First-principles data

formula, symmetry, system, measured, theory, calculated minimum direct band gap [eV]
B1 aluminium nitride, -, -, "AlN (F-43m): smallest direct gap 5.93 eV (film, spectroscopic ellipsometry)", HSE06, 7.311
GaBiS₃, R3c, -, -, PBEsol, 0.920
zirconium nitride bromide (ZrNBr), -, "isolated sheet, isotropic in-plane strain of -2%", -, HSE06, 3.331
HfGeSiO₆, P2, -, -, r2SCAN, 5.183
LiKO, F4̄3m, -, -, r2SCAN, 3.172
α-rhombohedral elemental boron, -, -, "B (amorphous): smallest direct gap 2.08 eV (298 K, onset of direct absorption, tentative assignment, 0.37 um film, optical absorption)", HSE06, 2.504
stannic sulfide (SnS₂), I4̄2d, -, "SnS2 (CdI2 type (C6), P-3m1): smallest direct gap 2.88 eV (direct transition, optical absorption)", PBE+D3(BJ), 1.646
CsCl-type thallium monoiodide, -, -, TlI (Cmcm): band gap 2.8 eV, HSE06@PBE, 2.613
barium metatitanate (BaTiO₃), Pm3̄m, in the PbTiO₃ lattice, "unstrained BaTiO3 (Pm-3m): band gap 3.41 eV (thermal gap from high-temperature equilibrium conductivity (above 600 C), conductivity minimum vs PO2)", r2SCAN0, 4.355
Y2ScBiO6, R3, -, -, PBE, 3.135
ScLaSi₂O₇, C2, at p = 16 GPa, -, GW (G0W0 from PBE), 7.788
stishovite (silicon(IV) oxide), -, -, "optical gap 8.75 eV (single crystal, 290 K, optical absorption threshold)", revPBE, 4.688
Zn2CdSe3, Cmc21, on the lattice of Zn2CdS3, -, HSE06@PBE, 2.572
M-type lutetium orthotantalate, C2/c, -, -, vdW-DF-cx, 4.018
anatase-type zirconium(IV) oxide, -, +0.5% [001] uniaxial strain, "unstrained ZrO2 (monoclinic, P21/c): smallest direct gap 5.3 eV (electron energy loss spectroscopy)", PBEsol, 4.122
TiZrZn₂O₆, R3, in the Cd₂ZrTiO₆ lattice, -, LDA, 2.296